{"formula": "lithium copper zinc telluride LiCuZnTe₂", "sg": "P4̄m2, #115", "xc": "HSEsol", "total magnetic moment per atom [Bohr magnetons per atom]": 0.0}
{"formula": "α-BiFeO₃", "xc": "PBE", "calculated VBM–CBM gap [eV]": 1.1}
{"formula": "potassium chromium iodide KCrI₃", "sg": "Pnma, #62", "xc": "r²SCAN", "calculated minimum direct band gap [eV]": 0.15}
{"formula": "potassium thallium oxide KTlO", "sg": "C2/m, #12", "experiment": "volume 23.41 Å³/atom (diffraction)", "xc": "r²SCAN", "average volume per atom [Å3/atom]": 23}